OFR2 predicts that Sc<sub>3</sub>Ga (I4/mmm) has a density of states within about 0.2 eV of the Fermi energy of 0.978 states/eV per atom and a Fermi velocity averaged over the Fermi surface of 1.716 10⁵ m/s.
r²SCAN+rVV10 predicts that FeB (Cmcm) (+4.5% shear strain between [100] and [001]) has a density of states within about 0.2 eV of the Fermi energy of 0.472 states/eV per atom, a Fermi velocity averaged over the Fermi surface of 3.878 10⁵ m/s, a spin polarization ratio near the Fermi energy of -47.96 %, a maximum local spin moment of 2.019 μ_B, an energy relative to the unstrained structure of 10.94 meV per atom and a τ<sub>shear</sub> of 9.695 GPa. As measured, unstrained FeB (Pnma) has an ordered moment of 1.1 μB (for Fe, 4 K, magnetisation).
rev-vdW-DF2 gives TaNbV2C3 (R3m) a density of states within about 0.2 eV of the Fermi energy of 0.531 states/eV per atom.
TM gives ReFe4 (I4/mmm) a density of states within about 0.2 eV of the Fermi energy of 0.647 states/eV per atom, a spin polarization ratio near the Fermi energy of 4.34 % and a maximum local spin moment of 2.453 μ_B.
DFT (LDA) gives Ag<sub>7</sub>Sn (Fm-3m) (biaxially strained by +1.5% in the (111) plane, cell otherwise fixed) a density of states within about 0.2 eV of the Fermi energy of 0.251 states/eV per atom, an energy relative to the unstrained structure of 6.498 meV per atom and a mean in-plane stress σ<sub>∥</sub> (positive = tensile) of 3.964 GPa.
DFT (PBEsol) predicts that RuCu<sub>8</sub> (I4/mmm) has a density of states within about 0.2 eV of the Fermi energy of 0.692 states/eV per atom, a G<sub>VRH</sub> of 55.10 GPa, an E<sub>VRH</sub> of 150.2 GPa, an elastic tensor component C<sub>11</sub> of 284.2 GPa, an elastic tensor component C<sub>12</sub> of 97.00 GPa and an elastic tensor component C<sub>13</sub> of 166.3 GPa.
rVV10 predicts that Ta<sub>3</sub>Mo<sub>3</sub>Sb<sub>2</sub> (R32) (lattice fixed to that of V<sub>3</sub>Mo<sub>3</sub>Sb<sub>2</sub>) has a density of states within about 0.2 eV of the Fermi energy of 0.488 states/eV per atom.
AM05 predicts that V2WMoSi4 (Pmm2) has a density of states within about 0.2 eV of the Fermi energy of 0.696 states/eV per atom.
HSEsol predicts that InAuSn (F-43m) has a density of states within about 0.2 eV of the Fermi energy of 0.278 states/eV per atom, a Fermi velocity averaged over the Fermi surface of 12.77 10⁵ m/s, a G<sub>VRH</sub> of 19.74 GPa, an E<sub>VRH</sub> of 54.69 GPa, an elastic tensor component C<sub>11</sub> of 105.5 GPa and an elastic tensor component C<sub>12</sub> of 66.20 GPa.
BEEF-vdW predicts that ZnScS<sub>2</sub> (R-3m) has a density of states within about 0.2 eV of the Fermi energy of 0.613 states/eV per atom, a Fermi velocity averaged over the Fermi surface of 2.794 10⁵ m/s, a Drude plasma energy ħω_p averaged over directions of 2.902 eV, an intraband plasma frequency ω<sub>p</sub> (E ∥ ab) of 2.549 eV, a Drude plasma energy ħω_p along the c axis of 3.504 eV and a bulk resistivity × MFP, directional mean of 19.75 10⁻¹⁶ Ω m².
DFT (r2SCAN) gives ordered Mg<sub>0.5</sub>Cd<sub>0.5</sub>Cu (Fm-3m) a density of states within about 0.2 eV of the Fermi energy of 0.259 states/eV per atom, a Fermi velocity averaged over the Fermi surface of 13.06 10⁵ m/s, a G<sub>VRH</sub> of 35.56 GPa, an E<sub>VRH</sub> of 94.50 GPa, an elastic tensor component C<sub>11</sub> of 107.2 GPa and an elastic tensor component C<sub>12</sub> of 84.26 GPa.
WC predicts that BaMgGa (P4/nmm) has a density of states within about 0.2 eV of the Fermi energy of 0.766 states/eV per atom.
DFT (r2SCAN) gives HfTiMnNi (P4mm) a density of states within about 0.2 eV of the Fermi energy of 0.653 states/eV per atom and a Fermi velocity averaged over the Fermi surface of 3.481 10⁵ m/s.
hybrid DFT (HSE06) gives Ti2CuPtGa2 (P-6m2) a density of states within about 0.2 eV of the Fermi energy of 0.526 states/eV per atom.
v2-sregTM gives HfZrS<sub>2</sub>Te<sub>2</sub> (Cm) (under biaxial strain of -1% in the (100) plane) a density of states within about 0.2 eV of the Fermi energy of 0.113 states/eV per atom.
revTPSS predicts that SnGeSi (P3m1) (under biaxial strain of +1% in the (0001) plane) has a density of states within about 0.2 eV of the Fermi energy of 0.039 states/eV per atom.
TM predicts that TaInS<sub>2</sub> (P-6m2) (uniaxial strain ε = +1.2% along [0001]) has a density of states within about 0.2 eV of the Fermi energy of 0.341 states/eV per atom, a Fermi velocity averaged over the Fermi surface of 5.152 10⁵ m/s, an energy relative to the unstrained structure of 1.409 meV per atom and a uniaxial stress (tension positive) of 1.687 GPa.
HISS predicts that TaRu3In2 (P4/mmm) has a density of states within about 0.2 eV of the Fermi energy of 0.238 states/eV per atom.
SCAN predicts that TiNbCr<sub>4</sub> (F-43m) has a density of states within about 0.2 eV of the Fermi energy of 0.605 states/eV per atom.
DFT (PBEsol) predicts that Ru<sub>2</sub>PtNi (Cmmm) (under biaxial strain of +0.8% in the (100) plane) has a density of states within about 0.2 eV of the Fermi energy of 1.500 states/eV per atom, a Fermi velocity averaged over the Fermi surface of 3.522 10⁵ m/s, a Drude plasma energy ħω_p averaged over directions of 7.436 eV, a bulk resistivity × MFP, directional mean of 4.199 10⁻¹⁶ Ω m², an energy relative to the unstrained structure of 2.547 meV per atom and a mean in-plane stress σ<sub>∥</sub> (positive = tensile) of 3.709 GPa.
MS0 gives ordered Pt<sub>2</sub>Ge<sub>0.5</sub>Si<sub>0.5</sub> (P4/mmm) a density of states within about 0.2 eV of the Fermi energy of 0.262 states/eV per atom.
DFT (r2SCAN) predicts that TiPd<sub>7</sub> (I4/mmm) (biaxially strained by +2.4% in the (100) plane, cell otherwise fixed) has a density of states within about 0.2 eV of the Fermi energy of 0.811 states/eV per atom, an energy relative to the unstrained structure of 19.39 meV per atom and a mean in-plane stress σ<sub>∥</sub> (positive = tensile) of 8.228 GPa.
AM05 predicts that Ti<sub>2</sub>GaN (R-3m) (under +1.5% shear between [1-100] and [0001]) has a density of states within about 0.2 eV of the Fermi energy of 0.419 states/eV per atom, a Fermi velocity averaged over the Fermi surface of 3.351 10⁵ m/s, an energy relative to the unstrained structure of 0.923 meV per atom and a τ<sub>shear</sub> of 1.579 GPa.
hybrid DFT (HSE06) gives LaAgMgAl<sub>4</sub> (P4/mmm) (lattice fixed to that of LaAgMgIn<sub>4</sub>) a density of states within about 0.2 eV of the Fermi energy of 0.410 states/eV per atom.
DFT (r2SCAN) gives Au<sub>2</sub>ZnSnTe<sub>4</sub> (I-42m) (lattice fixed to that of Ag<sub>2</sub>ZnSnTe<sub>4</sub>) a density of states within about 0.2 eV of the Fermi energy of 0.125 states/eV per atom.
vdW-DF3-opt1 predicts that MoRh<sub>2</sub> (Cmcm) (lattice fixed to that of MoPd<sub>2</sub>) has a density of states within about 0.2 eV of the Fermi energy of 0.995 states/eV per atom.
r²SCAN+SOC gives SrYRu<sub>2</sub>Si<sub>2</sub> (P4mm) a density of states within about 0.2 eV of the Fermi energy of 0.617 states/eV per atom.
WC predicts that Nb<sub>3</sub>Ru<sub>4</sub>Mo (P4/mmm) has a density of states within about 0.2 eV of the Fermi energy of 1.335 states/eV per atom.
DFT (r2SCAN) gives L21 Co<sub>2</sub>MnGa (under biaxial strain of +1% in the (111) plane) a density of states within about 0.2 eV of the Fermi energy of 0.729 states/eV per atom, a Fermi velocity averaged over the Fermi surface of 2.262 10⁵ m/s, a spin polarization ratio near the Fermi energy of 6.44 %, a maximum local spin moment of 3.045 μ_B, an energy relative to the unstrained structure of 3.339 meV per atom and a mean in-plane stress σ<sub>∥</sub> (positive = tensile) of 4.219 GPa. In the lab, unstrained Co2MnGa (L21, Fm-3m) shows an ordered moment of 3 μB (for Mn).
DFT (r2SCAN) gives LuNbGe<sub>4</sub> (Amm2) (lattice fixed to that of LuHfGe<sub>4</sub>) a density of states within about 0.2 eV of the Fermi energy of 0.257 states/eV per atom.
OFR2 gives Zn<sub>3</sub>SnSeTe<sub>3</sub> (P4/mmm) a density of states within about 0.2 eV of the Fermi energy of 0.219 states/eV per atom.
HLE17 predicts that InBSb<sub>2</sub> (P-4m2) has a density of states within about 0.2 eV of the Fermi energy of 0.058 states/eV per atom.